{"formula": "Al3Ga3S6TeSe2", "sg": "Cm", "xc": "r2SCAN", "volume [Å³ per atom]": 23.6}
{"formula": "tin tantalum oxide SnTaO₃", "sg": "C2, No. 5", "case": "(100) in-plane biaxial strain of +0.8%", "xc": "PBEsol", "volume [Å³ per atom]": 16.8, "observed": "unstrained SnTaO3 (Pm-3m): volume = 11.68 Å³/atom (diffraction)"}
{"formula": "TiMo3", "sg": "Fm-3m", "case": "+3% biaxial strain in the (111) plane", "xc": "MACE-MPA-0 (machine-learned potential)", "volume [Å³ per atom]": 16.3}
{"formula": "La2Al4Si4ON", "sg": "P4/mmm", "xc": "r2SCAN", "remark": "doubtful: it relaxed to a cell whose proportions differ from the given one's by over 8%", "volume [Å³ per atom]": 17.7}
{"formula": "Fe4Co2PdNi", "sg": "P4mm", "case": "+2% uniaxial strain along [110]", "xc": "PBEsol", "volume [Å³ per atom]": 11.6}
{"formula": "potassium telluride K₂Te₅", "sg": "C2/m, No. 12", "xc": "MACE-MPA-0 (machine-learned potential)", "volume [Å³ per atom]": 39.1}
{"formula": "Ca2LaYIn4Si4", "sg": "C2/m", "xc": "r2SCAN", "volume [Å³ per atom]": 25.0}
{"formula": "Co-Au-In-Bi compound CoAu₅In₂Bi₂", "sg": "P3m1, No. 156", "xc": "PBEsol", "volume [Å³ per atom]": 21.2}
{"formula": "barium silver palladium antimonide Ba₂Ag₂Pd₂Sb₃", "sg": "I4̄m2, No. 119", "xc": "HSE06", "volume [Å³ per atom]": 27.5}
{"formula": "rutile TiO₂", "xc": "r2SCAN+D3(BJ)", "volume [Å³ per atom]": 10.3, "observed": "volume = 10.41 Å³/atom (diffraction)"}
{"formula": "Ti-W-Al compound TiW₂Al₆", "sg": "C222, No. 21", "xc": "PBEsol", "volume [Å³ per atom]": 15.5}
{"formula": "manganese iridium oxide Mn₂IrO₄", "sg": "P2/m, No. 10", "xc": "MACE-MPA-0 (machine-learned potential)", "volume [Å³ per atom]": 11.8}